Computed values

At the DFT-r2SCAN level, Ca2Ta2O7 [Fd-3m] shows a high-frequency relative permittivity of 4.48, a frequency of the lowest Γ-point optical mode of 53 cm^-1 and a maximum zone-center phonon frequency with LO-TO splitting of 911 cm^-1. At the r2SCANh level, LiNbO3-type zinc metatitanate [R3c] shows a high-frequency relative permittivity of 5.12, a frequency of the lowest Γ-point optical mode of 130 cm^-1 and a maximum zone-center phonon frequency with LO-TO splitting of 811 cm^-1. At the r2SCANh level, Hf₄Ca₃SrO₁₂ [Pm] shows a high-frequency relative permittivity of 3.91, a frequency of the lowest Γ-point optical mode of 89 cm^-1 and a maximum zone-center phonon frequency with LO-TO splitting of 809 cm^-1. According to DFT-r2SCAN, Bi₂WO₆ (bismuth tungstate) [Aea2] has a high-frequency relative permittivity of 5.66, a frequency of the lowest Γ-point optical mode of -32 cm^-1 and a maximum zone-center phonon frequency with LO-TO splitting of 989 cm^-1. According to PBE0, MgHfO₃ (magnesium hafnate) [R3c] has a high-frequency relative permittivity of 3.65, a frequency of the lowest Γ-point optical mode of 160 cm^-1 and a maximum zone-center phonon frequency with LO-TO splitting of 768 cm^-1. According to r2SCANh, Zn₂CdMgS₄ [I-42m] has a high-frequency relative permittivity of 4.77, a frequency of the lowest Γ-point optical mode of 78 cm^-1 and a maximum zone-center phonon frequency with LO-TO splitting of 404 cm^-1. At the r2SCANh level, LaGaTe2 [R-3m] shows a high-frequency relative permittivity of 9.36, a frequency of the lowest Γ-point optical mode of 51 cm^-1 and a maximum zone-center phonon frequency with LO-TO splitting of 158 cm^-1. At the HSE06, on the structure from r2SCAN level, NiMg₅O₆ [C2/m] shows a high-frequency relative permittivity of 3.24. At the r2SCANh level, GaSb₃O₆ [Cc] shows a high-frequency relative permittivity of 4.04, a frequency of the lowest Γ-point optical mode of 30 cm^-1 and a maximum zone-center phonon frequency with LO-TO splitting of 816 cm^-1. According to DFT-HSE06, MgTeO₄ [P2₁/c] has a high-frequency relative permittivity of 3.48, a frequency of the lowest Γ-point optical mode of 127 cm^-1 and a maximum zone-center phonon frequency with LO-TO splitting of 853 cm^-1. At the DFT-r2SCAN level, LiSiBO₄ [I-4] shows a high-frequency relative permittivity of 2.62. According to r2SCAN0, GaMgF₅ [P-1] has a high-frequency relative permittivity of 1.95, a frequency of the lowest Γ-point optical mode of -162 cm^-1 and a maximum zone-center phonon frequency with LO-TO splitting of 765 cm^-1. At the r2SCANh level, Ca6TiO8 [Fm-3m] shows a high-frequency relative permittivity of 3.43, a frequency of the lowest Γ-point optical mode of 133 cm^-1 and a maximum zone-center phonon frequency with LO-TO splitting of 626 cm^-1. At the DFT-r2SCAN level, GaBa₃N₃ [P6₃/m] shows a high-frequency relative permittivity of 6.81, a frequency of the lowest Γ-point optical mode of 67 cm^-1, a maximum zone-center phonon frequency with LO-TO splitting of 583 cm^-1, a frequency of the softest polar mode of 102 cm^-1 and a static birefringence of 0.273. According to DFT-r2SCAN, CaGa₂S₄ (calcium thiogallate) [Cccm] has a high-frequency relative permittivity of 5.17, a frequency of the lowest Γ-point optical mode of 58 cm^-1, a maximum zone-center phonon frequency with LO-TO splitting of 413 cm^-1 and a mean polar phonon frequency of 150 cm^-1. According to r2SCANh, BaTa₂O₆ (barium metatantalate) [Pbam] has a high-frequency relative permittivity of 4.30, a frequency of the lowest Γ-point optical mode of 51 cm^-1 and a maximum zone-center phonon frequency with LO-TO splitting of 864 cm^-1. At the PBE0 level, cubic perovskite PZO shows a high-frequency relative permittivity of 5.68, a frequency of the lowest Γ-point optical mode of -133 cm^-1 and a maximum zone-center phonon frequency with LO-TO splitting of 698 cm^-1. In the lab, PbZrO3 (Pbam) shows an electronic permittivity of 4.8. At the DFT-r2SCAN level, SrAl₂O₄ (strontium aluminate) [C2] shows a high-frequency relative permittivity of 2.76. According to DFT-r2SCAN, stannite ZnCu₂SiTe₄ has a high-frequency relative permittivity of 11.20, a frequency of the lowest Γ-point optical mode of 57 cm^-1, a maximum zone-center phonon frequency with LO-TO splitting of 353 cm^-1 and a dielectric factor 1/ε∞ − 1/ε0 in the Fröhlich coupling of 0.0116. At the r2SCANh level, C-type lutetium pyrosilicate shows a high-frequency relative permittivity of 3.01, a frequency of the lowest Γ-point optical mode of 92 cm^-1 and a maximum zone-center phonon frequency with LO-TO splitting of 1183 cm^-1. At the r2SCANh level, GaBiO₃ [Pcca] shows a high-frequency relative permittivity of 4.53, a frequency of the lowest Γ-point optical mode of 17 cm^-1 and a maximum zone-center phonon frequency with LO-TO splitting of 758 cm^-1. According to r2SCANh, BeZn₃S₄ [I-42m] has a high-frequency relative permittivity of 5.13, a frequency of the lowest Γ-point optical mode of 106 cm^-1 and a maximum zone-center phonon frequency with LO-TO splitting of 555 cm^-1. At the r2SCANh level, AlAgTeS [Cc] shows a high-frequency relative permittivity of 6.14, a frequency of the lowest Γ-point optical mode of 37 cm^-1 and a maximum zone-center phonon frequency with LO-TO splitting of 467 cm^-1. At the DFT-r2SCAN level, CaF₂ (calcium fluoride) [Fm-3m] shows a high-frequency relative permittivity of 2.20. In experiments on it, the electronic permittivity is 2.06. At the DFT-HSE06 level, PbTi2O6 [C2/m] shows a high-frequency relative permittivity of 5.57, a frequency of the lowest Γ-point optical mode of 102 cm^-1 and a maximum zone-center phonon frequency with LO-TO splitting of 841 cm^-1. According to HSE06, on the structure from r2SCAN+U, Bi2FeGaO6 [P1] has a high-frequency relative permittivity of 5.14. At the HSE06, on the structure from r2SCAN+U level, SrFeSbO5 [Pbam] shows a high-frequency relative permittivity of 3.84. According to r2SCANh, wurtzite-stannite copper cadmium germanium sulfide has a high-frequency relative permittivity of 6.81, a frequency of the lowest Γ-point optical mode of 50 cm^-1, a maximum zone-center phonon frequency with LO-TO splitting of 411 cm^-1, an average Ge BEC of 2.84 e and a greatest of the three principal refractive indices of 2.65. According to HSE06+D3, InSe [R3m] has a high-frequency relative permittivity of 7.32, a frequency of the lowest Γ-point optical mode of 42 cm^-1 and a maximum zone-center phonon frequency with LO-TO splitting of 237 cm^-1. Experiment gives it an electronic permittivity of 7 (layered, along c, reflectivity). At the r2SCANh level, AuTb₃O₆ [P-1] shows a high-frequency relative permittivity of 4.44, a frequency of the lowest Γ-point optical mode of 77 cm^-1 and a maximum zone-center phonon frequency with LO-TO splitting of 697 cm^-1. At the r2SCANh level, ilmenite-type lithium niobate shows a high-frequency relative permittivity of 3.99, a frequency of the lowest Γ-point optical mode of 176 cm^-1 and a maximum zone-center phonon frequency with LO-TO splitting of 841 cm^-1. Experimentally, LiNbO3 (R3c) has an electronic permittivity of 4.5 (single crystal, at 1060 nm, square of refractive index at 1.06 um). According to r2SCANh, CaHf(BO3)2 [R-3] has a high-frequency relative permittivity of 3.10, a frequency of the lowest Γ-point optical mode of 157 cm^-1 and a maximum zone-center phonon frequency with LO-TO splitting of 1416 cm^-1.